Calculated properties

AlInO3 (#167) was studied in MACE-MPA-0+D3(BJ) (machine-learned potential), where its lowest q = 0 optical phonon frequency ν_opt (minus sign if imaginary) equals -142.8 1/cm. orthorhombic perovskite TiCdO3 (#62) was studied in GGA-PBEsol, where its formation energy per atom equals -2.30 eV/atom. When TiCdO3 (R-3) is measured, the formation enthalpy is -1231 kJ/mol (298 K, Barin's thermochemical tables). TaHfSr2O6 (#123) was studied in MACE-MPA-0 (machine-learned potential), where its bulk elastic modulus equals 164 GPa. Cd6S4TeSe (#146) was studied in Stillinger-Weber (force field), where its mean atomic volume equals 26.7 Å3/atom.